DFT results

Compound	Symmetry	Case	experiment	Theory	Remark	Volume per atom [Å^3/atom]
TiGeSi2O8	Pm	-	-	MACE-MPA-0 (machine-learned potential)	-	9.1
FePbTeO6	P312	-	-	PET-OMat-S (machine-learned potential)	doubtful: it relaxed to a cell whose proportions differ from the given one's by over 8%	13.6
C18H10Cl2O2S2	P-1	at 2 GPa	C18H10Cl2O2S2 (P-1) at ambient pressure: volume = 11.20 Å³/atom (130 K, diffraction)	HSE06+D3	-	10.2
AgGaSe2	R-3m	-	AgGaSe2 (I-42d): volume = 24.26 Å³/atom (diffraction)	MS-PBEl	-	24.4
Nb4Co3Ni	Amm2	-	-	PET-OMat-S (machine-learned potential)	-	14.4
FrKScAgCl6	F-43m	-	-	r2SCAN	-	28.3
CaInNO	Pca21	-	-	HSE06	-	16.7
RbLaV2O6	Fm-3m	-	-	PBEsol	-	11.3